First-principles data

At the PBE+SOC level, an isolated sheet of ZnSnS2 shows a calculated Eg^dir of 1.871 eV.
According to r2SCAN, hexagonal WC (under biaxial strain of +0.5% in the (0001) plane) has a V/N of 10.5 Å³ per atom. Measurements on unstrained WC (P-6m2) find a volume of 10.38 Å³/atom (diffraction).
At the r2SCAN level, cubic LiPdGa2 (space group #225) (at 5 gigapascals) shows a V/N of 13.6 Å³ per atom. Measurements on LiPdGa2 (Fm-3m) at ambient pressure find a volume of 13.87 Å³/atom (diffraction).
At the PBE level, half-Heusler NbCoSb (space group #216) shows a calculated band gap Eg of 0.00 eV.
At the EAM (force field) level, monoclinic WMo (space group #10) (under biaxial strain of +3% in the (001) plane) shows an energy relative to the unstrained structure of 42.61 meV/atom and an average in-plane normal stress (+ tensile, − compressive) of 13.86 GPa.
According to MACE-MPA-0 (machine-learned potential), L12 CuAu3 has a V/N of 16.7 Å³ per atom. In experiments on it, the volume is 15.76 Å³/atom (diffraction).
At the r2SCAN level, monoclinic Sn2GeP4 (space group #11) shows a V/N of 27.4 Å³ per atom.
At the GFN1-xTB (tight binding) level, NbMo3Se8 (space group Pmm2) (-2.25% biaxial strain in the (001) plane, other dimensions held) (remark: doubtful: it relaxed to a cell whose proportions differ from the given one's by over 8%) shows a N(E) within ~0.4 eV of EF of 0.317 states/eV per atom, an energy relative to the unstrained structure of 7.967 meV/atom and an average in-plane normal stress (+ tensile, − compressive) of -3.279 GPa.
At the PBEsol level, cubic Sr2SnTiO6 (space group #225) shows a V/N of 12.6 Å³ per atom.
According to PET-OMat-S (machine-learned potential), tetragonal Cu3Al (space group #123) (uniaxial ε_[001] = -4.5%, ε⊥ = 0) (remark: without LO-TO splitting) has a highest optical phonon frequency at Γ of 319 cm⁻¹.
According to PBE, trigonal InFe2GaO6 (space group #164) (under biaxial strain of -1.5% in the (10-10) plane) has a magnetic moment of 0.53 μB per atom.
According to PBE, monoclinic Nb8AsP7 (space group #5) has a V/N of 16.2 Å³ per atom.
According to PBEsol, monoclinic Ge2N2O (space group #9) has a harmonic average of the effective mass of holes over crystal directions of 1.814 m₀.
According to PBEsol, orthorhombic Sr3HfPb2O9 (space group #65) has a harmonic average of the effective mass of holes over crystal directions of 1.244 m₀.
According to PET-MAD-S 1.6 (machine-learned potential), BaAlSi (space group P-6m2) (remark: without LO-TO splitting) has a highest optical phonon frequency at Γ of 418 cm⁻¹.
At the optB88-vdW level, trigonal MgZn5O6 (space group #157) (under biaxial strain of -2.25% in the (0001) plane) shows a harmonic average of the effective mass of holes over crystal directions of 0.584 m₀.
At the LDA level, trigonal Sn2SSe3 (space group #164) shows a harmonic average of the effective mass of holes over crystal directions of 0.540 m₀.
According to PBEsol, Co2P (space group Pnma) (-1.5% uniaxial strain along [001]) (remark: doubtful) has a N(E) within ~0.4 eV of EF of 0.945 states/eV per atom.
At the PBE level, rhombohedral La2CoNiSe6 (space group #148) (under +3% shear between [1-100] and [0001]) shows a magnetic moment of 0.08 μB per atom.
According to LDA, moganite (SiO2) has a V/N of 11.1 Å³ per atom. As measured, it has a volume of 12.67 Å³/atom (298 K, diffraction).
At the rev-vdW-DF2 level, B2 ScAl shows a V/N of 19.1 Å³ per atom.
At the MS2 level, rhombohedral Ru2CoNiAl4 (space group #166) (+3.6% strain applied along the [0001] axis) shows a N(E) within ~0.2 eV of EF of 0.202 states/eV per atom.
According to SCAN, trigonal TaPb2CGe2 (space group #156) has a N(E) within ~0.2 eV of EF of 0.426 states/eV per atom.
According to PBEsol, cubic K3BiO3 (space group #198) (under biaxial strain of -0.75% in the (111) plane) has an energy relative to the unstrained structure of 0.346 meV/atom and an average in-plane normal stress (+ tensile, − compressive) of -0.277 GPa.
At the optB86b-vdW level, tetragonal TaCrN2 (space group #123) (under biaxial strain of +3% in the (001) plane) shows a N(E) within ~0.2 eV of EF of 0.474 states/eV per atom, a mean Fermi velocity ⟨vF⟩ of 5.874 10⁵ m/s, a spin polarization near the Fermi level of 12.31 %, a largest on-site spin moment of 2.649 μB, an energy relative to the unstrained structure of 32.93 meV/atom and an average in-plane normal stress (+ tensile, − compressive) of 15.72 GPa.
At the PBE+D4 level, rock salt LaAs (under biaxial strain of -1% in the (110) plane) shows an energy relative to the unstrained structure of 2.597 meV/atom and an average in-plane normal stress (+ tensile, − compressive) of -1.439 GPa.
According to PBE, YbTlSSe (space group R3m) (remark: doubtful) has an a-axis length of 4.178 Å and a c lattice constant of 20.76 Å.
At the PBE level, monoclinic Na2MnFeF6 (space group #12) (remark: not the ground state) shows a V/N of 12.6 Å³ per atom.
At the HSE06@PBE level, tetragonal rutile SnO2 (under +1.2% shear between [100] and [001]) shows a calculated Eg^dir of 2.722 eV. In experiments on unstrained SnO2 (rutile, P42/mnm), the band gap is 3.5 eV.
At the PBE level, monoclinic GaAlNAs (space group #8) (ordering with Cm symmetry, 58% of pairs unlike) shows a N(E) within ~0.4 eV of EF of 0.051 states/eV per atom.
According to PET-OMAD-S (machine-learned potential), orthorhombic MgCdF4 (space group #65) (remark: without LO-TO splitting) has a highest optical phonon frequency at Γ of 480 cm⁻¹.
According to PBEsol, HfZrN2 (space group P4/mmm) (+0.8% biaxial strain in the (001) plane) has an out-of-plane strain normal to (001) of -0.342 %.